Calculated properties

Within PET-OMat-S (machine-learned potential), YCuAs2 (space group P4/nmm) is found to have a volume of 18.9 Å³/atom. Experiment gives it a volume of 18.67 Å³/atom (293 K, diffraction).